Simulation summary

* LaAlGe (space group I41md): SevenNet-l3i5 (machine-learned potential) volume 23.7 Å³ per atom [measured: volume = 23.23 Å³/atom (diffraction)]
* Sn₂CGe (space group P4̄m2): PET-OMat-S (machine-learned potential) volume 22.6 Å³ per atom